Simulation summary

Formula	Symmetry	Case	Functional	Remark	Theoretical E_gap [eV]	measured
MgSnBr6	R-3, #148	+3% biaxial strain in the (0001) plane, other dimensions held	EV93	-	1.5	-
HfSiO4	I41/amd, #141	-	mBJ	-	7.1	HfSiO4 (amorphous): band gap 6.0 eV
MgTiRhGa	F-43m, #216	-	DFT (LDA)	-	0.8	-
Ni5Pb	R32, #155	-	AM05	-	0.0	-
Ru2C	Pnnm, #58	-	r2SCAN+rVV10	-	0.0	-
Hf2Ti2CN3	P-3m1, #164	on the lattice of Hf2Zr2CN3	DFT-PBEsol	-	0.0	-
Cs2TlCl3	Immm, #71	+1.5% biaxial strain in the (001) plane	GLLB-SC	-	6.9	-
Mg4STe3	Cm	-	DFT-HSE06	-	2.8	-
GeHfO3	R3m	-	HSE12	-	5.1	-
Ag2ZnPbTe4	I-42m	at 3 GPa	DFT-HSE06	-	0.0	-
Fr2NbSeI4Cl	I4mm	-	DFT-PBEsol	-	0.7	-
ordered VTe0.5Se1.5	P-3m1, #164	-	HSE06+D3(BJ)	-	0.0	-
HfTi4ZrN6	P4/mmm, #123	-	DFT-r2SCAN	-	0.0	-
IrAsSe	P213	-	evGW0@r2SCAN	-	1.8	-
YAlF6	Fm-3m, #225	-	TM	-	7.2	-
TbTlSe2	R-3m, #166	-	HISS	doubtful	1.9	-
WSSe	P-6m2, #187	+1.2% shear strain between [1-100] and [0001]	r2SCAN+D3(BJ)	-	0.8	WSSe (P3m1): optical gap 1.89 eV (film, 1 layer, 4 K, reflectance contrast and photoluminescence)
In2B2As3Sb	Cm	-	DFT (LDA)	-	0.0	-
KCuO	I4/mmm	-3% biaxial strain in the (001) plane	DFT-HSE06	-	2.9	-
β-TeO3	-	-	r2SCAN0+SOC	-	4.0	optical gap 3.1 eV (at an unstated temperature, by diffuse reflectance)
Zr2PtS6	P-3m1, #164	+1% uniaxial strain along [1-100]	MN15	-	2.8	-
Ag2Cu	P4/mmm, #123	-	WC	-	0.0	-
Na2SnBr4	Cmmm, #65	-	DFT-r2SCAN	-	3.0	-
InAlTe3	P21/m, #11	+1.2% shear strain between [010] and [001]	DD-RSH-CAM	-	1.4	-